Simulation summary

Calculations on Zr5VC2N4 [P-6m2] with LDA yield a density of states within about 0.4 eV of the Fermi energy of 0.308 states/eV per atom.
With HSE06, we obtain for Pd$_3$CuZn$_2$ [P4/mmm] a density of states within about 0.4 eV of the Fermi energy of 0.218 states/eV per atom.
With PBEsol, we obtain for Hf$_3$Au [Pm$\bar{3}$n] a density of states within about 0.4 eV of the Fermi energy of 0.948 states/eV per atom and an ω$_{max}$(Γ) of the simulation cell of 211.7 cm^-1.
With PBEsol, we obtain for theta-tantalum mononitride [P$\bar{6}$m2] a density of states within about 0.4 eV of the Fermi energy of 0.064 states/eV per atom and an ω$_{max}$(Γ) of the simulation cell of 589.0 cm^-1.
Calculations on MnWV$_4$ [I$\bar{4}$m2] with r2SCAN yield a density of states within about 0.4 eV of the Fermi energy of 0.807 states/eV per atom, an electron spin polarization in an energy window around E$_F$ of 40.53 %, an ω$_{max}$(Γ) of the simulation cell of 428.7 cm^-1, a max. atomic spin moment m$_s$ of 3.550 μB and a mixing energy relative to WV$_2$ and MnV$_2$ in the Fd$\bar{3}$m structure of 40.29 meV per atom.
Calculations on SrTl$_2$P$_2$ [C2/m] with r2SCAN yield a density of states within about 0.4 eV of the Fermi energy of 0.054 states/eV per atom and an ω$_{max}$(Γ) of the simulation cell of 273.9 cm^-1.
With r2SCAN+SOC, we obtain for Pd$_9$AlIn$_2$ [Immm] a density of states within about 0.4 eV of the Fermi energy of 0.459 states/eV per atom.
Calculations on HfZr$_4$Au [P4/mmm] with r2SCAN+SOC yield a density of states within about 0.4 eV of the Fermi energy of 1.056 states/eV per atom.
Calculations on Ca$_3$Sr$_3$As$_4$P$_2$ [P$\bar{6}$2m] (same cell size and shape as Ba$_3$Sr$_3$As$_4$P$_2$) with LDA (remark: doubtful) yield a density of states within about 0.4 eV of the Fermi energy of 0.169 states/eV per atom.
With optB88-vdW, we obtain for hexagonal close-packed palladium a density of states within about 0.4 eV of the Fermi energy of 1.963 states/eV per atom, an isotropically averaged Drude plasma energy of 6.381 eV, a Drude plasma energy ħω_p along the c axis of 6.326 eV, a mean ρ$_0$ × λ over crystal directions of 4.290 10⁻¹⁶ Ω m², an in-plane ρλ product of 4.050 10⁻¹⁶ Ω m² and a (ρλ)_c of 4.865 10⁻¹⁶ Ω m². When Pd (Fm-3m) is measured, the plasma energy is 5.46 eV (Drude fit by eye to infrared optical constants) and the plasma energy is 6.5 eV (crystalline, Drude range up to 0.16 eV, damping 0.16 eV, optical).
Calculations on La$_3$Y$_3$Zn$_3$AlSn$_2$ [Imm2] with r2SCAN yield a density of states within about 0.4 eV of the Fermi energy of 0.594 states/eV per atom.
With vdW-DF-cx, we obtain for ZrPtSe$_2$Te$_2$ [Cm] a density of states within about 0.4 eV of the Fermi energy of 0.269 states/eV per atom.
Calculations on Au$_3$SF$_2$ [Immm] with PBEsol yield a density of states within about 0.4 eV of the Fermi energy of 0.221 states/eV per atom and an ω$_{max}$(Γ) of the simulation cell of 365.6 cm^-1.
Calculations on YAuAgAl [Imm2] with PBEsol yield a density of states within about 0.4 eV of the Fermi energy of 0.388 states/eV per atom.
Calculations on Hf$_3$Al$_4$B$_2$ [R32] with HSE06 yield a density of states within about 0.4 eV of the Fermi energy of 0.110 states/eV per atom.
Calculations on ScZrP2 [C2/m] with PBEsol yield a density of states within about 0.4 eV of the Fermi energy of 0.362 states/eV per atom and an ω$_{max}$(Γ) of the simulation cell of 354.3 cm^-1.
Calculations on TaCrCoPt [P2/m] with PBEsol yield a density of states within about 0.4 eV of the Fermi energy of 0.965 states/eV per atom and an electron spin polarization in an energy window around E$_F$ of 9.88 %.
With PBEsol, we obtain for ordered Sc$_2$In$_{0.5}$Ga$_{0.5}$ [Amm2] a density of states within about 0.4 eV of the Fermi energy of 1.174 states/eV per atom and an ω$_{max}$(Γ) of the simulation cell of 257.4 cm^-1.
With vdW-DF2, we obtain for ordered Sc$_3$Al$_{0.5}$Ga$_{0.5}$Si$_2$ [C2/m] (+1.6% equibiaxial strain in (001), other strain components zero) a density of states within about 0.4 eV of the Fermi energy of 0.633 states/eV per atom, a strain energy E$_s$ of 5.968 meV per atom and a mean biaxial stress (tension positive) of 3.105 GPa.
With PBEsol, we obtain for MnInCd [Pmmm] a density of states within about 0.4 eV of the Fermi energy of 0.769 states/eV per atom, an isotropic shear modulus μ (Hill approximation) of 36.85 GPa, a modulus of elasticity (Hill average) of 92.04 GPa, an ω$_{max}$(Γ) of the simulation cell of 238.4 cm^-1, a max. atomic spin moment m$_s$ of 3.123 μB and a Hill-averaged Poisson ratio of 0.249.
With LDA, we obtain for Ta2VCo3 [R-3m] a density of states within about 0.4 eV of the Fermi energy of 1.117 states/eV per atom.
With rVV10+U, we obtain for La2NdYPd4 [Cm] a density of states within about 0.4 eV of the Fermi energy of 0.742 states/eV per atom, an electron spin polarization in an energy window around E$_F$ of 2.57 % and a max. atomic spin moment m$_s$ of 3.043 μB.
With LDA, we obtain for Sc6Zn2Al3In [I4mm] a density of states within about 0.4 eV of the Fermi energy of 0.638 states/eV per atom.
With AM05+SOC, we obtain for ordered Mo$_{0.5}$W$_{0.5}$Rh$_3$ [P$\bar{6}$m2] a density of states within about 0.4 eV of the Fermi energy of 0.767 states/eV per atom.